Compound & Space group & System & Functional & Remark & V/N [Å3/atom] & lab value \\
\hline
orthorhombic BAl$_{3}$As$_{4}$ & Amm2 & - & DFT (PBEsol) & - & 20.5 & - \\
orthorhombic Ti$_{3}$SrBa$_{2}$O$_{9}$ & Cmmm & 10 GPa & DFT (PBEsol) & - & 11.7 & - \\
Sn2HfGeP4 & Cm & - & r2SCAN meta-GGA & - & 26.3 & - \\
umangite (Cu$_{3}$Se$_{2}$) & - & (001) biaxial strain, ε = +2% & DFT (PBE) & - & 18.1 & unstrained Cu3Se2 (P-421m): volume 17.56 Å³/atom (diffraction) \\
CdZrSb2 & R3m & - & DFT (PBEsol) & - & 26.4 & - \\
tetragonal TaScPb$_{2}$O$_{6}$ & P4/mmm & - & DFT (PBEsol) & - & 13.3 & - \\
Y2O3 & P6/mmm & started as P-62m & DFT (PBEsol) & - & 18.2 & Y2O3 (Ia-3): volume 14.87 Å³/atom (diffraction) \\
Ba2InSbSe5 & Cmc21 & +2.25% uniaxial strain along [001] & SevenNet-0+D3(BJ) (machine-learned potential) & - & 30.0 & unstrained Ba2InSbSe5 (Cmc21): volume 29.56 Å³/atom (153 K, diffraction) \\
tetragonal ZrCaO$_{2}$I$_{2}$ & P4mm & - & DFT-LDA & - & 21.2 & - \\
trigonal ordered In$_{0.5}$Ga$_{0.5}$P & P3m1 & - & GFN1-xTB (tight binding) & - & 24.1 & - \\
trigonal MoW$_{3}$S$_{7}$Se & P3m1 & (0001) biaxial strain, ε = +1% & GFN1-xTB (tight binding) & - & 17.6 & - \\
tetragonal HfTi$_{2}$PbS$_{6}$ & P4/mmm & - & DFT (PBE) & - & 20.3 & - \\
AlCl₃ & C2/m & biaxially strained by -2% in the (001) plane & PBEsol+D3 & - & 20.6 & unstrained AlCl3 (C2/m): volume 22.09 Å³/atom (diffraction) \\
fcc In & - & - & r2SCAN+D3(BJ) & - & 25.4 & In (I4/mmm): volume 26.02 Å³/atom (diffraction) \\
GaInPSb & R3m & -0.8% uniaxial strain along [0001] & DFT (PBEsol) & - & 26.8 & - \\
rhombohedral Bi$_{2}$Pt$_{2}$ZrSr & R3m & (0001) biaxial strain, ε = +1.5% & DFT (PBE) & - & 27.2 & - \\
trigonal In$_{6}$PAs$_{4}$Sb & P3m1 & uniaxially strained by +2.4% along [0001] & DFT (PBE) & - & 30.5 & - \\
tetragonal GaBP$_{2}$ & P$\bar{4}$m2 & 10 GPa & DFT (PBEsol) & - & 14.4 & - \\
monoclinic ordered Si$_{1.5}$Ge$_{0.5}$C & Cm & - & MACE-MPA-0 (machine-learned potential) & doubtful: it relaxed to a cell whose proportions differ from the given one's by over 8% & 13.3 & - \\
hexagonal Ag$_{2}$AuSb & P$\bar{6}$m2 & - & r2SCAN meta-GGA & - & 20.0 & - \\
rhombohedral Ga$_{4}$In$_{3}$As$_{3}$Sb$_{4}$ & R3m & uniaxially strained by +1.5% along [0001] & DFT (PBE) & - & 30.2 & - \\
rhombohedral In$_{5}$PAsSb$_{3}$ & R3m & - & PET-OMat-S (machine-learned potential) & - & 33.1 & - \\
monoclinic ordered Cd$_{0.75}$Zn$_{0.25}$S & Pm & (001) biaxial strain, ε = -0.5% & Stillinger-Weber (force field) & - & 23.3 & - \\
trigonal Zn$_{3}$CdMg$_{2}$O$_{6}$ & P3m1 & (11$\bar{2}$0) biaxial strain, ε = +2.4% & DFT (PBEsol) & - & 10.4 & - \\
cubic NiSi$_{2}$ & Fm$\bar{3}$m & - & r2SCAN+rVV10 & - & 12.9 & volume 13.17 Å³/atom (diffraction) \\
orthorhombic Pd$_{5}$Pt$_{3}$ & Cmm2 & (001) biaxial strain, ε = -1% & DFT (PBEsol) & - & 14.6 & - \\
2H-ZnS & - & wurtzite starting geometry & Stillinger-Weber (force field) & - & 19.7 & volume 19.81 Å³/atom (diffraction) \\
orthorhombic Mo$_{2}$VSi$_{6}$ & Fmmm & (100) biaxial strain, ε = +3% & MACE-MPA-0 (machine-learned potential) & - & 14.0 & - \\
rhombohedral ordered Si$_{0.5}$Ge$_{0.5}$ & R3m & - & DFT (PBEsol) & - & 21.3 & - \\
rocksalt PbS & - & uniaxially strained by +0.75% along [001] & PET-OMat-S (machine-learned potential) & - & 27.2 & unstrained PbS (Fm-3m): volume 25.91 Å³/atom (150 K, diffraction) \\
trigonal GaScCu$_{2}$O$_{4}$ & P$\bar{3}$m1 & - & DFT (PBEsol) & - & 11.7 & - \\
hexagonal Li$_{6}$CTe & P$\bar{6}$m2 & - & DFT-LDA & - & 14.6 & - \\